Ta3Rh5 in Cmmm, +2.4% biaxial strain in the (010) plane by DFT (PBEsol) => calculated band gap 0.00 eV
Ag2GeS3 in Cmc21 by GW (G0W0 from r²SCAN) => calculated band gap 1.69 eV; vs expt.: band gap 2.04 eV (powder, UV-vis diffuse reflectance)